crystal, space group, system, functional, remark, mean atomic volume [Å3/atom], expt.
NbB4, Immm, -, N12, -, 9.0, -
In3Al3Se2Te4, No. 8, biaxially strained by -1% in the (001) plane, HSE06+D3, -, 31.8, -
Au2CuSn4, C2/m, at 0.5 GPa, DFT (r2SCAN), -, 22.4, -
C14H14N4O6, No. 2, -, HSE06+D3, -, 9.0, "volume 9.09 Å³/atom (100 K, diffraction)"
ZrCo5, No. 216, -1.2% uniaxial strain parallel to [111], DFT (LDA), -, 11.6, -
FeCo2Ni2Pt, No. 38, "Amm2-ordered, unlike-pair fraction 50%", DFT (r2SCAN), -, 11.8, -
Mg2SnO4, C2/m, +1.5% uniaxial strain along [100], DFT (r2SCAN), -, 11.5, -
HfCo4Ge3, No. 139, -, DFT (PBEsol), -, 12.5, -
C7H8N4S, P21, at 1 GPa, rVV10, doubtful: the cell isn't fully relaxed, 9.4, "C7H8N4S (P21) at ambient pressure: volume 10.49 Å³/atom (296 K, diffraction)"
MnP-type IrSi, Pnma, +4.5% uniaxial strain along [010], DFT (PBEsol), -, 14.2, unstrained IrSi (Pnma): volume 13.99 Å³/atom (diffraction)
CaSn2Te3, No. 164, -, SevenNet-0 (machine-learned potential), -, 32.8, -
9R-ZnS, R3m, -, Stillinger-Weber (force field), -, 19.8, "ZnS (16-layer polytype, P63mc): volume 19.78 Å³/atom (diffraction)"